As measured, InAs (F-43m) has a formation enthalpy of -58.6 kJ/mol (298 K).
Task: estimate the BLYP result for ZB indium(III) arsenide.
Answer: E_form -0.3 eV per atom

Task: estimate the HSEsol result for LaOBr (lanthanum oxybromide) (space group P4/nmm, #129).
Answer: E_form -3.2 eV per atom

Q: What does r²SCAN give for C15 ytterbium dialuminide?
A: The E_form is -0.5 eV per atom.

In experiments on GdPt (Pnma), the formation enthalpy is -218.6 kJ/mol (powder, direct synthesis calorimetry).
Task: estimate the AM05 result for GdPt (space group Pnma, #62).
Answer: E_form -1.2 eV per atom

Experiment gives PtSi (Pnma) a formation enthalpy of -120 kJ/mol (298.15 K).
Task: estimate the PET-MAD (a learned potential that was trained on r2SCAN), at its own relaxed structure and not DFT's result for orthorhombic PtSi (space group Pnma).
Answer: E_form -0.7 eV per atom

As measured, NaCl (Fm-3m) has a formation enthalpy of -411 kJ/mol (298 K, bomb calorimetry).
Task: estimate the PET-OMat (a learned potential that was trained on PBE), at its own relaxed structure and not DFT's result for B1 table salt.
Answer: E_form -1.8 eV per atom

Q: What does BLYP give for YFe3 (space group R-3m)?
A: The E_form is -0.1 eV per atom.

Experiment gives MnTiO3 (R-3) a formation enthalpy of -1358.6 kJ/mol (pyrophanite, 298.15 K).
Q: What does HSEsol give for ilmenite-type manganese(II) titanate?
A: The E_form is -2.8 eV per atom.

When CaCl2 (Pnnm) is measured, the formation enthalpy is -795.1 kJ/mol, or -2.747 eV/atom (298 K, Kubaschewski thermochemical tables).
Q: What does MS2 give for orthorhombic calcium chloride (space group Pnnm, #58)?
A: The E_form is -2.6 eV per atom.

Task: estimate the revTPSS result for CaPtO3 (space group Cmcm, #63).
Answer: E_form -1.6 eV per atom

As measured, KClO3 (P21/m) has a formation enthalpy of -397.73 kJ/mol (298.15 K).
Q: What does PBEsol give for monoclinic Berthollet's salt?
A: The E_form is -0.8 eV per atom.

Experiment gives Na2S2 (P63/mmc) a formation enthalpy of -398 kJ/mol, or -1.03 eV/atom (powder, 298.15 K, experimental value quoted from the National Bureau of Standards tables).
Task: estimate the r²SCAN result for beta-disodium disulfide.
Answer: E_form -1.0 eV per atom

As measured, CrH (P63/mmc) has a formation enthalpy of -6 kJ/mol (298 to 423 K).
Task: estimate the r²SCAN result for hexagonal chromium monohydride (space group P63/mmc, #194).
Answer: E_form 0.0 eV per atom

Q: What does HSE06+D3 give for double perovskite cesium sodium iron chloride (space group Fm-3m, #225)?
A: The E_form is -1.9 eV per atom.

In experiments on TlSe (I4/mcm), the formation enthalpy is -61.1 kJ/mol, or -0.317 eV/atom (tetragonal, 298 K).
Task: estimate the r²SCAN result for tetragonal thallium monoselenide (space group I4/mcm, #140).
Answer: E_form -0.4 eV per atom

Q: What does vdW-DF-cx give for CaZn2P2 (space group P-3m1, #164)?
A: The E_form is -0.7 eV per atom.